DFT results

SrMg2Ti2O7 (strontium magnesium titanium oxide) in Imm2, No. 44 | rigid-ion Morse (force field) (remark: doubtful) | volume per atom: 11.2 Å³ per atom
wurtzite aluminum monophosphide in P63mc, No. 186 | GGA-PBEsol | volume per atom: 20.5 Å³ per atom
W2TiMoTe8 (tungsten titanium molybdenum telluride) in P-6m2, No. 187, [11-20] axis strained uniaxially by -1.5% | rVV10 | volume per atom: 26.9 Å³ per atom
Pb4GeSn3 in Amm2, -0.8% biaxial strain in the (010) plane | HSE06 hybrid DFT | volume per atom: 36.3 Å³ per atom
Pt-Al compound Pt7Al in Fm-3m, No. 225 | PET-MAD-S 1.6 (machine-learned potential) | volume per atom: 15.1 Å³ per atom
MoBiAs (molybdenum bismuth arsenide) in C2/m, No. 12 | HSE06 hybrid DFT | volume per atom: 22.6 Å³ per atom
TlLi2PO4 in I-42m, No. 121, [100] axis strained uniaxially by -1% | r2SCAN meta-GGA | volume per atom: 12.5 Å³ per atom
CuGa2AsS2 in I-4m2, +2% uniaxial strain along [100] | GGA-PBEsol | volume per atom: 19.9 Å³ per atom
CdMgS2 (cadmium magnesium sulfide) in R3m, No. 160 | HSE06 hybrid DFT | volume per atom: 24.1 Å³ per atom
cubic TiS2 in Fd-3m, -1.5% biaxial strain in the (110) plane | PBEsol0 | volume per atom: 18.4 Å³ per atom; vs expt.: unstrained TiS2 (C2/m): volume = 39.12 Å³/atom (diffraction)
CsTl2InBr4 (cesium thallium indium bromide) in P2/m, No. 10 | r2SCAN meta-GGA | volume per atom: 39.9 Å³ per atom
AlGeTe3 in P-31m | r²SCAN+rVV10 | volume per atom: 29.9 Å³ per atom
K4NiP2S8 in P-1 | r2SCAN meta-GGA | volume per atom: 26.1 Å³ per atom
KScCdF6 in P312 | mBEEF | volume per atom: 17.5 Å³ per atom
stannite SnCdCu2Te4 | r2SCAN meta-GGA | volume per atom: 30.3 Å³ per atom
Li-Pd-Al compound Li2PdAl in F-43m, No. 216 | DFT-LDA | volume per atom: 13.3 Å³ per atom; vs expt.: volume = 13.72 Å³/atom (diffraction)